Computed values

r2SCAN meta-GGA gives tin dioxide (0001) (space group P3<sub>2</sub>21, trigonal) (8.3 Å film) an electron affinity of 5.38 eV. When SnO2 (P42/mnm) is measured, the electron affinity is 4.5 eV.

HSE06@PBE gives a sheet of cadmium chloride (space group R-3m, rhombohedral) (4 layers) an electron affinity of 4.02 eV.

HSE06@PBE predicts that MgZnO<sub>2</sub> (11-20) (space group P3m1, trigonal) (9.9 Å film) has an electron affinity of 3.51 eV.

DFT (PBE) predicts that CaGaAl<sub>2</sub>As (11-20) (space group P3m1, trigonal) (8.5 Å film) has an electron affinity of 3.59 eV.

DFT (PBEsol) predicts that wurtzite indium arsenide (10-10) (11.1 Å film) has an electron affinity of 4.29 eV. In experiments on InAs (F-43m), the electron affinity is 4.9 eV.

HSE06 hybrid DFT gives Mg<sub>4</sub>SSe<sub>3</sub> (11-20) (space group R3m, rhombohedral) (10.3 Å film) an electron affinity of 2.96 eV.

HSE06 hybrid DFT predicts that GaAl<sub>4</sub>As<sub>5</sub> (100) (space group I-4, tetragonal) (4.5 Å film) (remark: doubtful: the step to a band edge, which was taken from another method's bands, may not hold here) has an electron affinity of 4.45 eV.

DFT (PBEsol) gives the (110) surface plane of sphalerite (zinc sulfide) (7.6 Å film) an electron affinity of 3.57 eV. Measurements on it find an electron affinity of 3.8 eV ((110) face, photoemission ionisation energy minus band gap).

PBE0@PBE predicts that a sheet of BiSbSeTe<sub>2</sub> (space group R3m, rhombohedral) (2 layers) (remark: doubtful) has an electron affinity of 4.14 eV.

HSE06@PBE predicts that GeSiO<sub>4</sub> (010) (space group Pc, monoclinic) (14.1 Å film) has an electron affinity of 4.50 eV.

LAK predicts that zinc-blende SiSn (110) (6.4 Å film, hydrogen-capped) has an electron affinity of 2.94 eV.

HSE06@PBE predicts that a (0001) film of silicon nitride (about 7 Å thick) has an electron affinity of 3.32 eV.

DFT-LDA gives a sheet of Ga<sub>3</sub>Te<sub>2</sub>Se (remark: doubtful) an electron affinity of 3.67 eV.

TPSS gives a (100) film of Ga<sub>2</sub>PAs (about 8 Å thick ({11-20} on the underlying hexagonal axes), with Sb for the outermost As) an electron affinity of 3.71 eV.

HSE06 hybrid DFT gives the (010) surface of MgSc2GeO6 (space group P21/c) (8.0 Å film) an electron affinity of 2.81 eV.

HSE06@PBE gives h-magnesium oxide (11-20) (8.7 Å film) an electron affinity of 1.96 eV. As measured, MgO (Fm-3m) has an electron affinity of 1 eV.